{"compound": "BiScLi2S4", "space_group": "C2/m, no. 12", "method": "GGA-PBE", "cell parameter a [angstrom]": 12.51, "lattice constant b [angstrom]": 3.814, "cell parameter along the c axis [angstrom]": 6.797, "density ρ [g/cm³]": 4.104, "mean distance to the closest neighbouring atom [angstrom]": 2.635, "lattice angle β of the conventional cell [deg]": 98.86}
{"compound": "NbCoSn", "space_group": "F-43m", "observed": "a = 5.956 Å, density 8.54 g/cm³ (MgAgAs type, X-ray density)", "method": "GGA-PBEsol", "cell parameter a [angstrom]": 5.891, "density ρ [g/cm³]": 8.789, "mean distance to the closest neighbouring atom [angstrom]": 2.551, "mean nearest-neighbour (NN) distance of tin for a coordination number of 4 [angstrom]": 2.551}
{"compound": "NbTaTiC3", "space_group": "P3m1, no. 156", "system": "Mn_Ti, 1 in 4", "method": "GGA-PBE", "cell parameter a [angstrom]": 3.131, "cell parameter along the c axis [angstrom]": 7.634, "average distance from the impurity site to the 6 nearest atoms [angstrom]": 2.161, "ΔV_atom/V_atom [%]": -1.000}
{"compound": "WMoO6", "space_group": "P4mm", "method": "GGA-PBEsol", "cell parameter a [angstrom]": 5.298, "cell parameter along the c axis [angstrom]": 3.972}
{"compound": "NiPt4Si5", "space_group": "P3m1, no. 156", "system": "Al_Si (site 2 of 5), 20% Al", "method": "GGA-PBE", "cell parameter a [angstrom]": 3.772, "cell parameter along the c axis [angstrom]": 13.09, "average distance from the impurity site to the 7 nearest atoms [angstrom]": 2.538, "ΔV_atom/V_atom [%]": 0.334}
{"compound": "Hf2S3Se", "space_group": "P3m1", "method": "r2SCAN+D3(BJ)", "cell parameter a [angstrom]": 7.326, "cell parameter along the c axis [angstrom]": 11.92}
{"compound": "GeP", "system": "Si_P (site 1 of 3) in a sheet, 1 in 18", "method": "LDA", "cell parameter a [angstrom]": 3.602, "lattice constant b [angstrom]": 21.03, "separation of the outermost nuclei along the surface normal [angstrom]": 4.888, "average distance from the impurity site to the 3 nearest atoms [angstrom]": 2.353, "change in the in-plane area per atom [%]": 0.961}
{"compound": "matlockite-type BaFCl", "system": "I_Cl, 1 in 8", "method": "r²SCAN", "cell parameter a [angstrom]": 4.446, "cell parameter along the c axis [angstrom]": 7.327, "average distance from the impurity site to the 9 nearest atoms [angstrom]": 3.433, "ΔV_atom/V_atom [%]": 3.502}
{"compound": "Cd2ZnSeTe2", "space_group": "Imm2", "system": "Cu substituting for Zn, 1 in 5", "method": "GGA-PBEsol", "cell parameter a [angstrom]": 4.355, "lattice constant b [angstrom]": 4.391, "cell parameter along the c axis [angstrom]": 18.65, "average distance from the impurity site to the 4 nearest atoms [angstrom]": 2.505, "ΔV_atom/V_atom [%]": -0.964}
{"compound": "Mg2NaKAs2", "space_group": "Pmm2, no. 25", "system": "S_As (site 2 of 2), under -1.5% of biaxial strain in the (100) plane, 1 in 8", "method": "GGA-PBEsol", "cell parameter a [angstrom]": 4.387, "lattice constant b [angstrom]": 4.513, "cell parameter along the c axis [angstrom]": 7.353, "average distance from the impurity site to the 4 nearest atoms [angstrom]": 2.573, "ΔV_atom/V_atom [%]": 0.608}
{"compound": "NiPtCoFe", "space_group": "Pmmm, no. 47", "system": "Zn_Co, 25% Zn", "method": "GGA-PBEsol", "cell parameter a [angstrom]": 3.611, "lattice constant b [angstrom]": 3.642, "cell parameter along the c axis [angstrom]": 3.671, "average distance from the impurity site to the 12 nearest atoms [angstrom]": 2.608, "ΔV_atom/V_atom [%]": 1.361}
{"compound": "YKS2", "space_group": "R-3m, no. 166", "observed": "a = 4.022, c = 21.85 Å (α-NaFeO2 type)", "method": "GGA-PBE", "cell parameter a [angstrom]": 4.053, "cell parameter along the c axis [angstrom]": 22.08, "density ρ [g/cm³]": 3.047, "mean distance to the closest neighbouring atom [angstrom]": 2.880, "minimum nearest-neighbour distance [angstrom]": 2.771}